Computed values

Calculations on ZrPtRuZn in F-43m with HSE06 yield an energy of formation of -0.83 eV per atom.
With DD-r2SCANH, we obtain for BaCa$_{2}$PAs in P4mm (on the lattice of BaCa2PSb) a calculated band gap of 2.40 eV.
Calculations on Cs$_{2}$K$_{2}$OI$_{2}$ in I4/mmm with PBEsol yield a mean electron mass of 0.33 electron masses.
With LDA, we obtain for HfSi$_{7}$ in Fm-3m an energy of formation of 0.12 eV per atom.
Calculations on SrSb$_{2}$Sc$_{2}$O$_{7}$ in R32 with r2SCAN yield a density of 3.997 g/cm³, a mean distance to the nearest neighbour of 2.001 Å, a lattice constant a of 5.669 Å, a lattice constant c of 23.87 Å and a mean distance from the Sb site to its 3 nearest neighbours of 1.964 Å.
With PET-OMat-S (machine-learned potential), we obtain for MoCoAl$_{5}$ in P4/mmm an energy of formation of -0.27 eV per atom.
With TM, we obtain for Hf$_{2}$TiSe$_{3}$Te$_{3}$ in P3m1 a calculated band gap of 0.00 eV.
Experimentally, unstrained AgAlSe2 (I-42d) has a band gap of 2.55 eV. With M06-SX, we obtain for silver aluminium diselenide (AgAlSe$_{2}$) in P-4m2 (-1.2% biaxial strain in the (001) plane) a calculated band gap of 2.08 eV.
With r2SCAN, we obtain for MgSb$_{4}$O$_{8}$ in P-1 (remark: doubtful) a hole mass (harmonic mean over directions) of 1.958 m_e.
With PBEsol, we obtain for InGaAs2 in Cm (+1.5% biaxial strain in the (001) plane) an energy relative to the unstrained cell of 3.649 meV/atom and a mean in-plane stress, positive in tension of 1.500 GPa.
With r2SCAN, we obtain for In$_{2}$AlPAs$_{2}$ in Cm (remark: doubtful) a mean electronic relative permittivity of 9.900 and a long-wavelength refractive index (mean over directions) of 3.146.
With PBEsol, we obtain for Cd$_{4}$S$_{2}$SeTe in P4mm a density of states within about 0.2 eV of the Fermi level of 0.134 states/eV per atom.
Calculations on Nb$_{2}$CuSi$_{2}$ in Immm with r2SCAN yield an energy of formation of -0.55 eV per atom.
With PET-MAD-S 1.6 (machine-learned potential), we obtain for BeHg3S4 in P-43m a volume of 22.5 Å³ per atom.
With HSE06, we obtain for GaB4P4Sb in I-4 a calculated band gap of 1.69 eV.
With r2SCAN, we obtain for Mn$_{2}$VO$_{4}$ in C2/m (remark: not the ground state) a net moment of 1.57 μB per atom.
With HSE06, we obtain for MgSc$_{2}$HfO$_{6}$ in R3 a volume of 11.6 Å³ per atom.
Calculations on NbMo$_{2}$Se$_{2}$Te$_{4}$ in P3m1 with rVV10 yield a volume of 25.9 Å³ per atom.
Calculations on Ti$_{4}$AuAg in P4/mmm with PBEsol yield a resistivity at 300 K of 43.2 μΩ cm.
Experimentally, LaTe2 (P4/nmm) has a volume of 31.74 Å³/atom (diffraction). With MACE-MPA-0 (machine-learned potential), we obtain for lanthanum ditelluride (LaTe$_{2}$) in C2/m a volume of 36.7 Å³ per atom.
With GAM, we obtain for hexagonal Ti$_{3}$Sn (remark: without LO-TO splitting) a top optical phonon of 286 cm⁻¹.
Calculations on CsNaCdS$_{2}$ in I-4m2 with HSE06 yield a calculated band gap of 2.79 eV.
Calculations on LiNbO3-type zinc metatitanate (-1.5% biaxial strain in the (0001) plane) with LDA yield an energy relative to the unstrained cell of 5.943 meV/atom and a mean in-plane stress, positive in tension of -6.143 GPa.
Experiment gives unstrained AgGaTe2 (I-42d) a volume of 29.51 Å³/atom (diffraction). Calculations on silver gallium ditelluride (AgGaTe$_{2}$) in I-42d (-3% biaxial strain in the (110) plane) with HSE06 yield a volume of 29.9 Å³ per atom.
Calculations on RbAu$_{3}$Si in R3m with N12 yield a volume of 23.0 Å³ per atom.
In experiments on LiF (Fm-3m), the volume is 8.17 Å³/atom (diffraction). Calculations on griceite (lithium fluoride) with r2SCAN yield a volume of 7.9 Å³ per atom.
With OFR2, we obtain for Ta2NbWC3 in R3m (remark: doubtful: it includes the strain energy of another functional's geometry) an energy of formation of -0.50 eV per atom.
With PET-OMat-S (machine-learned potential), we obtain for BaSrCu$_{4}$ in Immm an energy of formation of -0.05 eV per atom.
With PBEsol, we obtain for InGa$_{3}$N$_{3}$Sb in Pm (remark: doubtful) a density of states within about 0.2 eV of the Fermi level of 0.233 states/eV per atom.
Calculations on Te in Fmmm with r2SCAN+D3(BJ) yield a density of states within about 0.4 eV of the Fermi level of 0.648 states/eV per atom.
Calculations on LiSnGaF$_{6}$ in P312 with DD-RSH-CAM yield a calculated band gap of 7.34 eV.
With WC, we obtain for Sc$_{3}$Te in Cmcm a density of states within about 0.2 eV of the Fermi level of 1.228 states/eV per atom.